Crystal; Space group; measured; Method; Remark; Formation energy [eV/atom]
InAl3As3Sb; Cm; -; DFT-r2SCAN; -; -0.47
As2Se3; C2/m; As2Se3 (P21/c): formation enthalpy -85.9 kJ/mol, or -0.178 eV per atom (at 298 K, by fluorine combustion calorimetry); DFT (LDA); doubtful: it includes the strain energy of another functional's geometry; -0.11